First-principles data

crystal  space group  system  method  average volume per atom [A^3/atom]  expt.
hafnium tantalum telluride HfTaTe  P4/nmm, no. 129  -  r2SCAN  24  -
Ti2SiN  P63/mmc  -  r2SCANh  12  -
Ag2ZnP2O7  P42/mnm, no. 136  -  r2SCAN  13  volume = 13.11 Å³/atom (diffraction)
lanthanum magnesium oxide La2MgO4  Cmce, no. 64  -  HSE06  14  -
Ba15SrSn8O32  Cm  -  r2SCANh  16  -
MgSiTeO6  P-31c, no. 163  -  HSE06  10  -
HfMoTc2 intermetallic  Fm-3m, no. 225  -  r2SCAN  16  -
Er3SbTe2  Immm, no. 71  -  r2SCAN  28  -
LuCu4Rh3(SO4)8  C2/m  -  HSE06  14  -
BiSb3Se6  P21/m, no. 11  -  r2SCAN+rVV10  28  -
thallium mercury selenide Tl2Hg3Se4  C2/c, no. 15  -  r2SCAN+rVV10  28  volume = 27.26 Å³/atom (293 K, diffraction)
CaVSiO5  P21/c, no. 14  -  r2SCANh  11  -
Mg3Rh2Hg intermetallic  P-3m1, no. 164  -  r2SCAN  16  -
niobium boride NbB  Fm-3m, no. 225  non-spin-polarized  r2SCAN  12  NbB (Cmcm): volume = 11.39 Å³/atom (diffraction)
gadolinium osmium boride Gd2Os3B5  C2, no. 5  -  r2SCAN  14  -
lanthanum carbide La2C  Fd-3m, no. 227  -  r2SCAN  28  -